First-principles data

In the lab, AgInSe2 (I-42d) shows a band gap of 1.18 eV. AgInSe2 (P4/mmm, tetragonal) was studied in HSE, where its computed E_g equals 0.00 eV.
Within DFT-LDA, GaKSe2 (I-42d, tetragonal) is found to have a m_e* of 0.24 m_e.
C6H4Br2O2Te (Pc, monoclinic) was studied in PBEsol+D3(BJ), where its m_h* (harmonic average over directions) equals 2.103 m_e.
Within r²SCAN, Cd2La3Sn2 (Immm, orthorhombic) is found to have an average volume per atom of 31.1 Å^3/atom.
As2Cd2O7 (P-1, triclinic) was studied in PBE0-1/3, where its strong optical absorption onset E_onset at 10 μm⁻¹ equals 6.580 eV, its reflectance R at λ = 589 nm equals 6.734 %, its optical constant n at 589 nm equals 1.701, its extinction coefficient at 589 nm equals 0.000, its optical constant n at 193 nm equals 1.998 and its extinction coefficient at 193 nm equals 0.123.
Within PET-OMAD-S (machine-learned potential), CaGeTe2 (P4/mmm, tetragonal) is found to have a c44 of 13.99 GPa, a Hill-averaged Poisson ratio of 0.234, a speed of sound (longitudinal, polycrystalline) of 3.738 km/s, an aggregate shear-wave velocity V_S of 2.203 km/s and a θ_D from the mean sound velocity of 237.6 K.
Within GGA-PBEsol, Cl4Li2Mn (I-4, tetragonal) (spin spiral, turn angle 120°) is found to have an avg. NN distance r_NN of 2.340 angstrom.
Within r²SCAN, P2Sc3Sn (P63/mmc, hexagonal) is found to have a bulk modulus of 86 GPa.
Within DD-PBE0, C4H2N10O7 (Pc) is found to have a computed E_g of 4.48 eV.
Within HSE, AlB2N2P (P3m1) (on the lattice of GaB2N2P) is found to have a computed smallest direct gap of 1.753 eV.
Within MS0, Mo2Si2TiZr (Pmn21, orthorhombic) is found to have a density of states N(E) averaged over approximately E_F ± 0.4 eV of 0.461 states/eV per atom.
Within r2SCAN+rVV10, Sn2TiSe3Te3 (Cm) is found to have a calculated density of 5.890 g/cc, an avg. NN distance r_NN of 2.700 angstrom, an a-axis length of 14.63 angstrom, a lattice constant b of 3.834 angstrom, a c-axis length of 9.393 angstrom and a ⟨d_NN⟩ (Sn site, 6-fold coordination) of 2.803 angstrom.
Within GGA-PBEsol, CuMn4V5 (P4/mmm, tetragonal) (at p = 9 GPa) is found to have a density of states N(E) averaged over approximately E_F ± 0.2 eV of 0.552 states/eV per atom.
Within r2SCAN+D3(BJ), As2O3 (R3m) (-3% uniaxial strain along [1-100]) is found to have a m_e* of 1.22 m_e.
Measurements on CF4 (C2/c) find a volume of 13.28 Å³/atom (diffraction). CF4 (Cmc21, orthorhombic) was studied in r2SCAN+D3(BJ), where its average volume per atom equals 12.2 Å^3/atom.
HgPt2Sc (P4/mmm, tetragonal) was studied in WC, where its average volume per atom equals 17.0 Å^3/atom.